Within DFT (PBE), MoVTe4 (P-6m2) is found to have a net magnetization of 0.16 μ_B/atom. A sheet of VSnS4 (-1% uniaxial strain in its plane, at right angles to a shortest lattice vector) was studied in DFT (PBE), where its net magnetization equals 0.12 μ_B/atom. Within DFT-LDA, Cu2FeSnSe4 (I-42m) (+1.5% biaxial strain in the (001) plane) is found to have a net magnetization of 0.00 μ_B/atom. Within AM05, hexagonal V3MnLi2O8 (P6_3mc) is found to have a net magnetization of 0.56 μ_B/atom. Within revPBE, CrTiCN (R3m) (+2% biaxial strain in the (0001) plane) (remark: not the ground state) is found to have a net magnetization of 0.50 μ_B/atom. Within PBE+U, monoclinic Cr2YSbO6 (C2/c) is found to have a net magnetization of 0.00 μ_B/atom. Within DFT (PBE), tetragonal Cr2PbGeO6 (P4mm) is found to have a net magnetization of 0.40 μ_B/atom. Within r2SCAN meta-GGA, tetragonal NiSc2Ba2O6 (I4mm) is found to have a net magnetization of 0.18 μ_B/atom. tetragonal Cu4PtPdCo2 (P4mm) (under 5 GPa) was studied in WC, where its net magnetization equals 0.47 μ_B/atom. Within DFT-LDA, V2SSe3 (P3m1) (+2% biaxial strain in the (0001) plane) is found to have a net magnetization of 0.20 μ_B/atom. Within LDA+U, Na2FeO3 (Cmc21) is found to have a net magnetization of 0.00 μ_B/atom. Within DFT (PBE), ZrMnAu (C2/m) is found to have a net magnetization of 0.96 μ_B/atom. Within DFT (PBE), orthorhombic Cr3ZrN4 (Cmmm) (under 3 GPa) is found to have a net magnetization of 1.01 μ_B/atom. orthorhombic NiPd2Co (Pmm2) was studied in r2SCAN+rVV10, where its net magnetization equals 0.84 μ_B/atom. Within revPBE, B2 CoFe (Pm-3m) is found to have a net magnetization of 2.27 μ_B/atom. Experiment gives it a saturation moment per atom of 2.42 μB (magnetization). Within revPBE+U, cubic Rh3DyC (Pm-3m) is found to have a net magnetization of 1.00 μ_B/atom.